First-principles data

formula, symmetry, case, functional, remark, result, expt.
Si3C5, -, "2D form, under an in-plane biaxial strain of +0.8%", LDA, -, "energy relative to the unstrained cell 2.339 meV/atom; mean in-plane stress, positive in tension 2.401 N/m", -
LuGa2AlO6, "Cm, no. 8", -, LAK, doubtful, hole mass (harmonic mean over directions) 2.946 m_e, -
CaMgSi, Pnma, -, HSE06, "doubtful: the step to a band edge, which was taken from another method's bands, may not hold here", calculated band gap 0.31 eV, band gap = 0.26 eV (photoemission)
Cu2AlBC2, "P-6m2, no. 187", -, PBEsol, -, volume 9.9 Å³ per atom, -
Lu5Co2In4, "Pbam, no. 55", -, PBE, -, lattice constant a 7.813 Å; lattice constant b 17.72 Å; lattice constant c 3.514 Å, -
SrPbCrNbO6, "F-43m, no. 216", -, PBE, -, net magnetic moment 0.30 μB per atom, -
ordered Sn0.5Ge0.25Si0.25, "Pmm2, no. 25", (001) in-plane biaxial strain of +1%, r2SCAN, doubtful, density of states within about 0.2 eV of the Fermi level 0.031 states/eV per atom, -
HfSeTe, -, "sheet, +6% biaxial strain in its plane", PW91, without LO-TO splitting, highest zone-center phonon frequency 174 cm⁻¹, -
C15b MgCu4Sn, -, -, SevenNet-0 (machine-learned potential), -, volume 14.7 Å³ per atom, -
Cu2MnGeS4, Pmn21, +3% shear strain between [001] and [100], PBE, doubtful: the gap is so narrow that the bands may be inverted, hole mass (harmonic mean over directions) 0.327 m_e, -
Sc4YAl2N7, "R3m, no. 160", -, PET-OMat-S+D3(BJ) (machine-learned potential), -, shear modulus (Hill average) 138.1 GPa; Young's modulus (Hill average) 338.2 GPa; elastic constant C11 390.9 GPa; elastic constant C12 124.9 GPa; elastic constant C13 92.43 GPa; elastic constant C33 441.8 GPa, -
ordered AlAs0.5Sb0.5, "R3m, no. 160", -, PBEsol+D3(BJ), -, formation energy -0.16 eV per atom, -